DFT results

With r²SCAN, we obtain for rhombohedral BaBiO$_3$ (R$\bar{3}$) (+0.75% (11$\bar{2}$0) biaxial strain) (remark: doubtful: the cells may differ in a second way, such as a distortion that only some of them made, so their differences needn't come from the stated change; without LO-TO splitting) a highest-frequency Γ mode without LO–TO splitting of 513 cm-1. As measured, unstrained BaBiO3 (breathing-distorted perovskite, C2/m) has a highest zone-centre phonon of 565 cm⁻¹ (Raman scattering).
Calculations on AgCuZr (I4mm) with PET-OMAD-S (machine-learned potential) (remark: without LO-TO splitting) yield a highest-frequency Γ mode without LO–TO splitting of 215 cm-1.
Calculations on BaO$_2$Zn (Cmcm) with r²SCAN (remark: without LO-TO splitting) yield a highest-frequency Γ mode without LO–TO splitting of 644 cm-1.
Calculations on Ca$_3$Ga$_3$Ge$_2$O$_{14}$Sb (P321) (cell parameters taken from Sr$_3$Ga$_3$Ge$_2$SbO$_{14}$) with HSE (remark: without LO-TO splitting) yield a highest-frequency Γ mode without LO–TO splitting of 815 cm-1.
With PET-OMat-S (machine-learned potential), we obtain for C$_2$MgMnO$_6$ (R$\bar{3}$) (remark: without LO-TO splitting) a highest-frequency Γ mode without LO–TO splitting of 1404 cm-1.
Calculations on ordered W$_{0.5}$Mo$_{0.5}$O$_3$ (R3m) (at a pressure of 4 GPa) with revPBE0 (remark: without LO-TO splitting) yield a highest-frequency Γ mode without LO–TO splitting of 1110 cm-1.
With GGA-PBEsol, we obtain for Na$_2$SbSe$_4$Tl (I$\bar{4}$2m) (remark: without LO-TO splitting) a highest-frequency Γ mode without LO–TO splitting of 245 cm-1.
With LDA, we obtain for CsNbCl6 (R-3) (remark: without LO-TO splitting) a highest-frequency Γ mode without LO–TO splitting of 367 cm-1.
Calculations on Ir$_4$SSb$_4$Se$_3$ (R3) (cell parameters taken from Ir$_4$Bi$_4$Se$_3$S) with r²SCAN (remark: without LO-TO splitting) yield a highest-frequency Γ mode without LO–TO splitting of 304 cm-1.
Calculations on AuBrCl (P2$_1$/m) with r2SCAN+D3(BJ) (remark: without LO-TO splitting) yield a highest-frequency Γ mode without LO–TO splitting of 247 cm-1.
With GGA-PBEsol, we obtain for InP$_2$Rb$_3$ (Ibam) (cell parameters taken from K$_3$InP$_2$) (remark: without LO-TO splitting) a highest-frequency Γ mode without LO–TO splitting of 283 cm-1.
With GGA-PBEsol, we obtain for Cu$_2$O$_2$Sr (I4$_1$/amd) ([001] axis strained uniaxially by +1%) (remark: without LO-TO splitting) a highest-frequency Γ mode without LO–TO splitting of 603 cm-1.